Computed values

orthorhombic MoWS4 (space group No. 31) by r2SCAN → theoretical electronic band gap 0.00 eV [experimental value: MoWS4 (alloy, P63/mmc): band gap 1.4 eV (photoluminescence at ambient conditions)]
tetragonal Fe7MnN2 (space group No. 123) by HSE06 → theoretical electronic band gap 0.00 eV
rhombohedral Al2PSb (space group No. 160) by GW (G₀W₀@PBE) → theoretical electronic band gap 1.16 eV
orthorhombic CrSBr (space group No. 59) by vdW-DF → theoretical electronic band gap 0.28 eV [experimental value: band gap 1.5 eV (FeOCl type, electronic gap, approximate)]
tetragonal BiYNa (space group No. 139) by PBEsol → theoretical electronic band gap 0.00 eV
LaYCr2O6 (space group R3), at 2.5 GPa by PBE0 → theoretical electronic band gap 5.21 eV
trigonal AlIn2N3 (space group No. 156) by GW (G₀W₀@PBE) → theoretical electronic band gap 0.81 eV
trigonal GeBi3SbTe7 (space group No. 156), -1.2% biaxial strain in the (0001) plane by HSE06@PBE → theoretical electronic band gap 0.87 eV
rhombohedral Zr3Nb2N5 (space group No. 166), on the lattice of Hf2Zr3N5 by optB86b-vdW → theoretical electronic band gap 0.00 eV
cubic ReMgSrBaO6 (space group No. 216) by r2SCAN → theoretical electronic band gap 0.00 eV
cubic perovskite TaNaO3, +1.5% uniaxial strain along [001] by HSE06 → theoretical electronic band gap 3.55 eV [experimental value: unstrained TaNaO3 (perovskite, Pnma): band gap 4.0 eV (approximate)]
trigonal TiO2 (space group No. 152), +1.6% uniaxial strain along [1-100], other dimensions held by HSEsol → theoretical electronic band gap 4.88 eV [experimental value: unstrained TiO2 (phase not stated): band gap 3.01 eV]
Se (space group P3121), +1.5% uniaxial strain along [0001] by LDA → theoretical electronic band gap 0.21 eV [experimental value: unstrained Se (hexagonal, P3121): band gap 1.74 eV (300 K)]
cotunnite-type SrH2 (space group Pnma) by PBE → theoretical electronic band gap 3.14 eV
Ti2Ni2GaP (space group R3m) by HSEsol → theoretical electronic band gap 0.79 eV
hexagonal MoWS2Se2 (space group No. 187), -3% biaxial strain in the (0001) plane by HSE06@PBE → theoretical electronic band gap 1.22 eV [experimental value: MoWS2Se2 (alloy, P63/mmc): optical gap 1.74 eV (nanostructure, UV-Vis absorbance)]
MgGeN2 (space group R3m), -2% biaxial strain in the (0001) plane by LDA → theoretical electronic band gap 0.31 eV [experimental value: MgGeN2 (Pna21): band gap 4.28 eV (film, optical transmittance)]
TiTaGeSi3 (space group C2) by PBE → theoretical electronic band gap 0.00 eV
tetragonal ZrNbO4 (space group No. 115), -1.2% biaxial strain in the (001) plane by PBEsol → theoretical electronic band gap 0.00 eV
monoclinic Ta2ZrC3 (space group No. 11) by r2SCAN+SOC → theoretical electronic band gap 0.00 eV
orthorhombic AlGa2NP2 (space group No. 44), at 5 GPa by PBE → theoretical electronic band gap 0.46 eV
orthorhombic VNbO4 (space group No. 65) by optB86b-vdW (remark: not the ground state) → theoretical electronic band gap 0.00 eV
orthorhombic InSc3N4 (space group No. 65) by HSEsol → theoretical electronic band gap 1.81 eV
hexagonal MoWTaP3 (space group No. 187) by PBEsol → theoretical electronic band gap 0.00 eV
PbSi3CGe3 (space group Pmm2) by PBE → theoretical electronic band gap 0.00 eV
cubic perovskite TaKO3, +0.8% biaxial strain in the (111) plane by PBE0 → theoretical electronic band gap 4.19 eV [experimental value: unstrained TaKO3 (cubic perovskite, Pm-3m): band gap 3.57 eV (electroreflectance)]
GeSb2S2Te2 (space group R3m) by HSE06 → theoretical electronic band gap 0.97 eV
orthorhombic HgLiPO4 (space group No. 62) by PBE → theoretical electronic band gap 1.89 eV
Cd4S3Se (space group Pm) by r2SCAN → theoretical electronic band gap 1.38 eV
cubic S (space group No. 221), +0.5% uniaxial strain along [111] by AM05 → theoretical electronic band gap 0.00 eV [experimental value: unstrained S (Fddd): band gap 2.6 eV (300 K)]
Cr2WHfN4 (space group P3m1), on the lattice of Cr2WMoN4 by PBEsol (remark: doubtful) → theoretical electronic band gap 0.00 eV
AlN (space group P63/mmc) by HSE06@PBE → theoretical electronic band gap 6.21 eV [experimental value: AlN (adamantine, P63mc): band gap 6.2 eV (300 K)]